Calculated properties

At the DFT (r2SCAN) level, tetragonal CuP<sub>3</sub> (I-42d) shows a volume per atom of 17.1 Å³ per atom.
At the r2SCAN+rVV10 level, rhombohedral Bi<sub>6</sub>Rh (R-3m) shows a volume per atom of 31.3 Å³ per atom.
According to DFT (r2SCAN), YbPtInGa (Pnma) has a volume per atom of 20.6 Å³ per atom.
According to DFT (r2SCAN), 2H-TaNaS<sub>2</sub> has a volume per atom of 18.1 Å³ per atom.
At the DFT (r2SCAN) level, TaW2Mo2 (P4/mmm) (no spin) shows a volume per atom of 16.1 Å³ per atom.
According to DFT (r2SCAN), tetragonal MgSrCl<sub>4</sub> (I4<sub>1</sub>/a) has a volume per atom of 26.1 Å³ per atom.
At the r2SCAN+rVV10 level, trigonal ZrCr<sub>2</sub>Te<sub>4</sub> (P-3m1) shows a volume per atom of 25.2 Å³ per atom.
At the DFT (r2SCAN) level, orthorhombic Al<sub>4</sub>W<sub>32</sub>BaGe<sub>4</sub>B<sub>32</sub> (Cmmm) shows a volume per atom of 11.5 Å³ per atom.
At the r2SCAN+rVV10 level, orthorhombic ZnNb<sub>2</sub>Ti<sub>4</sub>Sb (Pmmm) shows a volume per atom of 17.1 Å³ per atom.
At the DFT (r2SCAN) level, SrNiPd4Zn4 (P4/m) shows a volume per atom of 15.5 Å³ per atom.
According to DFT (PBEsol), TaV2Sn2C2 (P-3m1) has a volume per atom of 14.2 Å³ per atom.
At the DFT (r2SCAN) level, TaWMo (I4mm) shows a volume per atom of 16.4 Å³ per atom.
According to DFT (r2SCAN), cubic GaCd<sub>2</sub>Cu<sub>3</sub> (P4<sub>1</sub>32) has a volume per atom of 14.8 Å³ per atom.
According to DFT (r2SCAN), tetragonal TiYSi (P4/nmm) has a volume per atom of 20.7 Å³ per atom.
According to DFT (r2SCAN), trigonal Co<sub>3</sub>FeMnSi (P3m1) has a volume per atom of 11.1 Å³ per atom.
According to rev-vdW-DF2, triclinic BiSb<sub>2</sub>I<sub>9</sub>Br<sub>6</sub>Cl<sub>18</sub> (P-1) has a volume per atom of 32.5 Å³ per atom.
At the DFT (r2SCAN) level, orthorhombic Os<sub>2</sub>IrO<sub>6</sub> (Pbcn) shows a volume per atom of 10.6 Å³ per atom.
According to hybrid DFT (HSE06), orthorhombic ZnBaOS (Cmcm) has a volume per atom of 19.6 Å³ per atom. As measured, it has a volume of 19.47 Å³/atom (240 K, diffraction).
According to r2SCAN+rVV10, triclinic NH<sub>4</sub>Mo<sub>3</sub>S<sub>6</sub>·NH<sub>3</sub> (P-1) has a volume per atom of 13.6 Å³ per atom.
According to DFT (r2SCAN), orthorhombic AlZnBa<sub>2</sub>F<sub>9</sub> (Pnma) has a volume per atom of 13.9 Å³ per atom.
At the DFT (r2SCAN) level, Cr2Be3Si (P4332) (no spin) shows a volume per atom of 9.4 Å³ per atom.
At the r2SCAN+rVV10 level, CuZnBeAlTe4 (I-4) shows a volume per atom of 26.1 Å³ per atom.
At the r2SCAN+U level, triclinic ZrCu<sub>16</sub>La<sub>7</sub>O<sub>32</sub> (P1) shows a volume per atom of 11.8 Å³ per atom.
According to DFT (r2SCAN), hexagonal Nb<sub>2</sub>Zr<sub>3</sub>Ge<sub>3</sub> (P6<sub>3</sub>/mcm) has a volume per atom of 18.6 Å³ per atom.